DFT results

DFT-PBE gives tetragonal LaRe2P2 (I4/mmm, No. 139) a V/N of 18.1 Å^3/atom.
DFT-r2SCAN predicts that Mg2SiS4 (Pnma) has a heat of formation of -1.22 eV atom⁻¹.
DFT-r2SCAN gives RbYSe2 (R-3m) a V/N of 30.7 Å^3/atom.
r2SCAN+D4 gives triclinic C5H2NCl5 (P1, No. 1) a V/N of 18.2 Å^3/atom.
r2SCAN+U gives trigonal NiP2O6 (P-31m, No. 162) a maximum local magnetic moment of 1.75 Bohr magnetons, a magnetisation μ0M of 0.00 T and an energetic preference for ferromagnetism over the lowest-lying alternative ordering of -8 meV per magnetic atom.
DFT-r2SCAN predicts that MgS (P42/mnm) has a crystallographic density Dx of 1.98 g/cm3, a decomposition energy (negative if stable) of 51 meV atom⁻¹ and a cohesive energy of 3.96 eV atom⁻¹. As measured, MgS (Fm-3m) has a density of 2.66 g/cm³ (calculated from X-ray cell) and a cohesive energy of 4.04 eV per atom (with the zero-point energy taken out).
r2SCAN+rVV10 predicts that monoclinic TlMnCrO4 (P2_1/m, No. 11) (remark: the magnetic order is undecided) has a net spin moment of 0.43 μB/atom.
DFT-r2SCAN predicts that tetragonal NaEuPO4 (I-4, No. 82) has a net spin moment of 1.00 μB/atom.
r2SCAN+U predicts that monoclinic CuIn2TiO6 (P2_1/c, No. 14) has a heat of formation of -2.05 eV atom⁻¹.
DFT-r2SCAN gives rhombohedral KSbF6 (R-3, No. 148) a r2SCAN electronic dielectric constant of 2.01.
DFT-PBE predicts that rhombohedral Zr5B6H4 (R-3m, No. 166) has a net spin moment of 0.00 μB/atom.
DFT-r2SCAN predicts that cubic Hg3(AsO4)Br (P2_13, No. 198) has a V/N of 17.2 Å^3/atom. In the lab, it shows a volume of 16.83 Å³/atom (diffraction).
DFT-r2SCAN gives hexagonal FeNiSi (P-62m, No. 189) a heat of formation of -0.35 eV atom⁻¹.
DFT-PBE predicts that Heusler Cu2TiIn (Fm-3m) has a shear elastic modulus of 46 GPa and an E of 122 GPa.
r2SCAN+U predicts that monoclinic Ni3TeO6 (C2, No. 5) has a maximum local magnetic moment of 1.69 Bohr magnetons, a magnetisation μ0M of 0.00 T and an energetic preference for ferromagnetism over the lowest-lying alternative ordering of -31 meV per magnetic atom. In experiments on Ni3TeO6 (R3), the ordered moment is 1.93 μB (for Ni, 1.5 K, neutron powder diffraction).
r2SCAN+rVV10 gives Li2BeO2 (Amm2) a V/N of 8.8 Å^3/atom.